Simulation summary

cubic K₂SiF₆, uniaxial strain ∥ [111]: +3%; r2SCAN (remark: without LO-TO splitting); highest phonon wavenumber at q = 0 (without LO–TO splitting) 735 cm⁻¹ [experimental value: unstrained K2SiF6 (cubic, Fm-3m): highest zone-centre phonon 722 cm⁻¹ (powder, infrared and INS)]
Al2PSb (R3m), -2.4% biaxial strain in the (11-20) plane; PET-OMAD-S (machine-learned potential) (remark: without LO-TO splitting); highest phonon wavenumber at q = 0 (without LO–TO splitting) 431 cm⁻¹
Co₂CuAl₂ (No. 166); EAM (force field) (remark: without LO-TO splitting); highest phonon wavenumber at q = 0 (without LO–TO splitting) 304 cm⁻¹
Na₂GeO₂ (No. 19); SevenNet-l3i5+D3(BJ) (machine-learned potential) (remark: without LO-TO splitting); highest phonon wavenumber at q = 0 (without LO–TO splitting) 675 cm⁻¹
1T-HfSe2 (P-3m1), +2.25% shear strain between [11-20] and [0001]; PET-MAD-S 1.6+D3(BJ) (machine-learned potential) (remark: without LO-TO splitting); highest phonon wavenumber at q = 0 (without LO–TO splitting) 225 cm⁻¹
CsSnF3 (Pm-3m); PBEsol (remark: without LO-TO splitting); highest phonon wavenumber at q = 0 (without LO–TO splitting) 114 cm⁻¹
MgPd (Pm-3m), on the lattice of MgAg; SevenNet-0 (machine-learned potential) (remark: without LO-TO splitting); highest phonon wavenumber at q = 0 (without LO–TO splitting) 137 cm⁻¹
rosiaite-type CaSb₂O₆; PBEsol (remark: without LO-TO splitting); highest phonon wavenumber at q = 0 (without LO–TO splitting) 648 cm⁻¹